Simulation summary

[PW91+SOC] ordered In0.5Ga0.5Sb in No. 166: computed E_gap = 0.00 eV [experiment: In0.5Ga0.5Sb (alloy, F-43m): band gap 0.34 eV]
[GW (G0W0 from PBE)] 2H-AlP: computed E_gap = 2.75 eV [experiment: AlP (phase not stated): band gap 2.45 eV (approximate)]
[LDA] BaSrZr2O6 in No. 123, at a pressure of 3 GPa: computed E_gap = 3.22 eV
[HSE06@PBE] SnBi2Te4, isolated sheet: computed E_gap = 1.01 eV
[r2SCAN] Hf2ZrNbN4 in P-6m2: computed E_gap = 0.00 eV
[LDA] In2GaAlO6 in No. 8: computed E_gap = 1.16 eV
[r2SCAN] NaSrSn2O6 in No. 65, lattice fixed to that of NaSrNb2O6: computed E_gap = 0.00 eV
[HSE06@PBE] 2H-WSe2: computed E_gap = 1.39 eV [experiment: band gap 1.2 eV (2H, bulk, indirect)]
[GW (G0W0 from PBE)] SnSiO4 in Cmmm, -3% biaxial strain in the (001) plane: computed E_gap = 4.74 eV
[PBEsol] PbSnO2Se in No. 107, at a pressure of 9 GPa: computed E_gap = 0.00 eV
[HSE06@PBE] CsTlF3 in No. 225, (001)-plane biaxial strain: +2%, cell clamped out of plane: computed E_gap = 2.94 eV
[MS2] Sr3AlNbO7 in No. 107: computed E_gap = 0.31 eV
[HSE06] ordered SnS0.5Te0.5 in No. 8, -1% [100] uniaxial strain: computed E_gap = 0.00 eV
[HSE06] MgNiTi2O6 in No. 146, (0001)-plane biaxial strain: -1%: computed E_gap = 4.32 eV
[GW (G0W0 from LDA)] zinc-blende Si0.5Ge0.5 in No. 216: computed E_gap = 0.97 eV [experiment: Si0.5Ge0.5 (alloy, amorphous): optical gap 1.43 eV (film, hydrogenated a-Si,Ge:H, about 50 at.% Ge, magnetron sputtered, Tauc plot)]
[optB88-vdW] 1T-HfSe2 in No. 164, (0001)-plane biaxial strain: +1.5%: computed E_gap = 0.53 eV [experiment: unstrained HfSe2 (CdI2-type layered hexagonal, P-3m1): band gap 1.22 eV (single crystal, 300 K, optical absorption)]